## Te2W (P-6m2, No. 187)
PBEsol results
calculated band gap: 0.91 eV
observed: Te2W (Pmn21): band gap 0.07 eV (nanostructure, 1 layer, micro-focus laser ARPES at 30-40 K)

## C8H7BrO2Ru (P-1, No. 2), at 2 gigapascals
r2SCAN+D3(BJ) results
calculated band gap: 2.72 eV

## Cu2Ni5Ti (I4/mmm, No. 139), -0.8% equibiaxial strain in (001)
HSE12 results
calculated band gap: 0.00 eV

## Cd3LaZr2 (P4/mmm)
HSE06 results
calculated band gap: 0.00 eV

## Pt2AuCu2Pd3 (C2/m)
PBEsol results
calculated band gap: 0.00 eV

## Ag3F7Zn2 (I4/mmm, No. 139), at 4 gigapascals
HSE06 results
calculated band gap: 3.16 eV

## zinc blende GaSb (F-43m, No. 216), -2.4% (001) biaxial strain, out-of-plane dimension fixed
mBJ results
calculated band gap: 1.04 eV
observed: unstrained GaSb (ZnS type, F-43m): band gap 0.7 eV (298 K)

## AsCuN2 (Fdd2, No. 43), I-4-type ordering
HSE06 results
calculated band gap: 1.35 eV

## I6KLaLi2 (R3, No. 146)
sX-LDA results
calculated band gap: 3.92 eV

## Ba2CoCuN (P4/mmm, No. 123)
LAK results
calculated band gap: 0.00 eV

## AlGa4NP4 (R3m, No. 160)
HISS results
calculated band gap: 1.38 eV

## Bi2ClS4Y (C2/m, No. 12)
DSH results
calculated band gap: 2.62 eV

## Ti2CoSi2 (P4/mbm)
HSE12+SOC results
calculated band gap: 0.00 eV

## Ba2O2PbS2 (P21/m, No. 11), in the Ba2GeO2S2 lattice
SOGGA results
calculated band gap: 0.98 eV

## CdTe (P42/mnm), +1.12% shear strain between [001] and [110]
rev-vdW-DF2 results
calculated band gap: 0.62 eV
observed: unstrained CdTe (F-43m): band gap 1.44 eV (298 K)

## N3ScTi2 (P-3m1, No. 164), in the ScHf2N3 lattice
PBEsol results
calculated band gap: 0.00 eV

## In2Lu6O (Fm-3m, No. 225), +2% (001) biaxial strain, out-of-plane dimension fixed
r2SCAN results
calculated band gap: 0.00 eV

## Bi2K2SSc2 (I4/mmm, No. 139)
HSE06 results
calculated band gap: 0.00 eV

## hexagonal close-packed Ar
DD-r2SCANH results
calculated band gap: 14.45 eV
observed: Ar (Fm-3m): band gap 14.15 eV

## La3Ru2Pb3 (C2/m)
PBEsol results
calculated band gap: 0.00 eV

## KBe2BO3Cl2 (R32)
r2SCAN results
calculated band gap: 6.36 eV

## AgTi (R-3m, No. 166)
rev-vdW-DF2 results
calculated band gap: 0.00 eV

## BrF3Rb4 (Pmmm, No. 47)
PBEsol0 results
calculated band gap: 6.35 eV

## Hf2O6PbSr (P4/mmm, No. 123)
PBE0@PBE results
calculated band gap: 5.39 eV

## BaHf2O6Sr (P4/mmm, No. 123)
mBJ results
calculated band gap: 5.14 eV

## AlAuGeSe4 (I-4, No. 82)
WC results
calculated band gap: 0.77 eV

## BeCdP4SiSn (I-4, No. 82)
HSE06 results
calculated band gap: 1.54 eV

## Ge3Se4Sn (R-3m, No. 166)
PBEsol results
calculated band gap: 0.00 eV

## Co2Ni3Pt2 (R-3m, No. 166)
PBEsol+DMFT results
calculated band gap: 0.00 eV

## Co2MnPb (Fm-3m, No. 225)
OFR2 results
calculated band gap: 0.00 eV

## C10H10Cl2CdN6O2 (P-1, No. 2)
evGW0@PBEsol results
calculated band gap: 5.43 eV

## F4Nb (I4/mmm, No. 139)
HISS results
calculated band gap: 0.00 eV